Calculated properties

With DFT (PBEsol), we obtain for NaKCl₂ (space group #166) (remark: without LO-TO splitting) a highest-frequency Γ mode without LO–TO splitting of 183 1/cm.
Experiment gives unstrained Ca2CuO3 (Immm) a highest zone-centre phonon of 670 cm⁻¹ (powder, FTIR transmission). Calculations on Ca₂CuO₃ (space group #71) (uniaxial strain ε = -3% along [100]) with HSEsol (remark: without LO-TO splitting) yield a highest-frequency Γ mode without LO–TO splitting of 664 1/cm.